formula  symmetry  case  method  remark  result  experiment
barium indium arsenide Ba3In2As4  C2/m, #12  -  DFT-PBEsol  -  bulk modulus 39 GPa  -
intermetallic Ca2NiPd  Fm-3m, #225  on the lattice of Ca2PtPd  PBEsol+DMFT  -  largest lasting moment of a d shell in the paramagnet 0.113 μB; largest instantaneous moment of a d shell 0.853 μB; mass enhancement of the quasiparticles 1.232  -
Mn3Fe5  R32  -  MEAM (force field)  without LO-TO splitting  top optical phonon 293 cm-1  -
SnHfO3  P21/m  -  mBEEF  -  energy of formation -2.79 eV/atom  -
Pb3SnS4  Amm2  -0.8% biaxial strain in the (001) plane  r²SCAN+rVV10  -  longest distance from Pb to its first shell of neighbours 2.966 Å; strain normal to the (001) plane 0.346 %  -
V4SnB2Se  P-6m2  -  DFT-HSE06  -  density of states within about 0.2 eV of the Fermi level 0.411 states/eV per atom  -
InGa2B2Sb5  R3m  at 1.5 GPa  DFT-PBEsol  -  volume 24.5 Å³/atom  -
lithium copper gallium selenide LiCuGa2Se4  I-4, #82  -0.75% uniaxial strain along [110]  HISS  -  calculated band gap 2.59 eV  -
InAl2NP2  I-4m2, #119  -4.5% uniaxial strain along [001]  DFT-r2SCAN  -  volume 17.5 Å³/atom  -
B-type Sc2O3  C2/m  -0.75% uniaxial strain along [001]  DFT-r2SCAN  -  calculated smallest direct gap 4.328 eV  unstrained Sc2O3 (Ia-3): band gap 6.0 eV (approximate)
Zr2HfGa5  I4mm  -  optB88-vdW  -  density of states within about 0.2 eV of the Fermi level 0.440 states/eV per atom  -
Y2NiIn  P4/mmm  -  DFT-r2SCAN  doubtful  mean Fermi velocity 4.756 10⁵ m/s  -
B4P2AsSb  Amm2, #38  at 2.5 GPa  PET-OMat-S (machine-learned potential)  -  volume 13.6 Å³/atom  -
Cs2SeI4  I4/mmm  -3% biaxial strain in the (001) plane  DFT-PBEsol  without LO-TO splitting  top optical phonon 156 cm-1  -
MgSnPAs  I212121, #24  -  M06-HF  -  calculated band gap 5.52 eV  -
Al2CF2  P-3m1  -  DFT-r2SCAN  doubtful  hole mass (harmonic mean over directions) 0.541 m_e  -
monoclinic wolframite ScNbO4  -  -  WC  doubtful: it includes the strain energy of another functional's geometry  energy of formation -3.32 eV/atom  -
ordered Mg0.25Zn0.25Cd0.5Te  Cm, #8  +1.5% biaxial strain in the (010) plane  DFT-r2SCAN  -  static permittivity 10.0  -
ordered Zn2AsI0.5Br0.5  I-4, #82  -1.6% biaxial strain in the (100) plane  DD-r²SCANH  -  calculated smallest direct gap 2.588 eV  -
barium lithium silicide BaLiSi  P63/mmc, #194  -  DFT-r2SCAN  -  volume 29.1 Å³/atom  -
intermetallic Co2ZnSn  Fm-3m, #225  -  DFT-PBEsol  -  density of states within about 0.2 eV of the Fermi level 0.681 states/eV per atom; mean Fermi velocity 2.913 10⁵ m/s; spin polarisation near the Fermi level 31.09 %; shear modulus (Hill average) 44.69 GPa; Young's modulus (Hill average) 123.6 GPa; elastic constant C11 190.0 GPa  -
intermetallic Au2AgZn  R-3m, #166  -  MACE-MPA-0 (machine-learned potential)  -  energy of formation -0.09 eV/atom  -
V2CuRuNi2Ga2  C222, #21  -  PBEsol+DMFT  -  calculated band gap 0.00 eV  -
calcium zirconium tin oxide CaZrSn2O7  C2, #5  -  DFT-r2SCAN  -  density 4.743 g/cm³; mean distance to the nearest neighbour 1.992 Å; lattice constant a 6.783 Å; lattice constant b 9.363 Å; lattice constant c 5.380 Å; β of the conventional cell 99.90 °  -
cadmium aluminum telluride Cd3Al2Te6  R3, #146  -  DFT-r2SCAN  -  calculated band gap 1.84 eV  -
CaYSeS  R3m, #160  -  optPBE-vdW  -  energy of formation -2.11 eV/atom  -
titanium silicide Ti2Si  P63/mmc, #194  -  rSCAN  doubtful: it includes the strain energy of another functional's geometry  energy relative to the P-62m structure 72.73 meV/atom  -
strontium ruthenium germanide SrRuGe3  I4mm, #107  -  DFT-r2SCAN  -  energy of formation -0.42 eV/atom  -
beta-TaNO  P21/c, #14  -  DFT-r2SCAN  -  volume 10.7 Å³/atom  volume 10.76 Å³/atom (diffraction)
Na  Im-3m  -0.75% biaxial strain in the (111) plane  HISS  doubtful: the k-mesh, or the interpolation on it, may be too coarse  energy relative to the unstrained cell 0.251 meV/atom  -
ordered Al1.5Ga0.5S1.5Se1.5  R3, #146  -  DFT-r2SCAN  -  elastic Debye temperature 409.3 K  -
copper zirconium phosphide Cu2ZrP2  P-3m1, #164  on the lattice of Cu2ZrAs2  DFT-PBEsol  without LO-TO splitting  top optical phonon 295 cm-1  -